Computed values

According to r2SCAN+rVV10, tetragonal Ba7AuSb2O2 in I4/mmm, tetragonal has a net spin moment of 0.0 Bohr magnetons per atom.
According to r2SCAN + SOC, triclinic C12H18O5 in P-1, triclinic has a SOC-induced valence-band spin splitting of 0.00 meV, a valence-band linear Rashba/Dresselhaus spin-splitting coefficient of 0.00 eV Å, a conduction-electron spin splitting of 0.00 meV and a spin-splitting parameter α of the conduction band of 0.00 eV Å.
According to r2SCAN+rVV10 shifted to the HSE06 gap, β-ethanedioic acid has a long-wavelength refractive index of 1.62, an electronic part of the relative permittivity (ε_el) of 2.64, a refractive index at 589 nm of 1.64, an optical birefringence (λ → ∞) of 0.139, an optical birefringence at 589 nm of 0.144 and a V_d of 50.
According to HSE06, triclinic C8H13BaCoNO10 in P-1, triclinic has a largest sphere-integrated Co moment magnitude of 2.58 μ_B.
According to HSE06, orthorhombic La4AsP2N in Cmcm, orthorhombic has a computed minimum direct band gap of 0.55 eV and a computed band-gap energy (incl. SOC) of 0.37 eV.
At the r2SCAN+U level, triclinic Bi2CuIrO6 in P-1, triclinic shows an average atomic basin volume of bismuth from Bader analysis of 17.0 Å^3, an average atomic basin volume of copper from Bader analysis of 10.2 Å^3, an average atomic basin volume of iridium from Bader analysis of 12.0 Å^3 and an average atomic basin volume of oxygen from Bader analysis of 11.7 Å^3.
According to r2SCAN+rVV10 shifted to the HSE06 gap, rhombohedral tin(IV) selenide in R-3m, rhombohedral has a n_o(589 nm) of 3.33 and a refractive index at 589 nm for light polarized along c of 3.17. As measured, SnSe2 (P-3m1) has a refractive index of 3.26 (in the basal plane) and a refractive index of 2.88 (along c).
At the r2SCAN level, monoclinic Ca8AgGa2 in C2/m, monoclinic shows a stiffness coefficient c44 of 25.2 GPa, a stiffness coefficient c55 of 9.8 GPa, a stiffness coefficient c66 of 23.2 GPa, a stiffness coefficient c15 of -4.0 GPa, a stiffness coefficient c25 of -0.1 GPa and a stiffness coefficient c35 of -1.7 GPa.
According to r2SCAN+rVV10, C4H7N3O6 in P21/c has a cell volume per atom of 10 Å³/atom. Experimentally, it has a volume of 10.06 Å³/atom (100 K, diffraction).
According to r2SCAN, tetragonal Sr2ScPd7P3 in I-4m2, tetragonal has a strontium 4d density of states at the Fermi energy per eV per strontium atom of 0.20, a scandium 3d density of states at the Fermi energy per eV per scandium atom of 0.24, a palladium 4d density of states at the Fermi energy per eV per palladium atom of 0.27 and a phosphorus 3p density of states at the Fermi energy per eV per phosphorus atom of 0.47.
At the r2SCAN level, BaCa2Zr2O7 in Imm2 shows a nearest-neighbour Zr–O distance of 2.04 angstrom, a nearest-neighbour Ca–O distance of 2.23 angstrom and a nearest-neighbour Ba–O distance of 2.93 angstrom.
At the r2SCAN+rVV10 shifted to the HSE06 gap level, monoclinic BaIn2As2 in P21/m, monoclinic shows a computed absorption edge offset above E_g of 0.50 eV, a direct optical absorption onset E_onset at 10 μm⁻¹ of 1.93 eV, a direct contribution to the absorption coefficient at 589 nm of 15 per μm and a η_max of an ideal 0.5 μm thick solar cell (direct transitions only) of 14.6 %.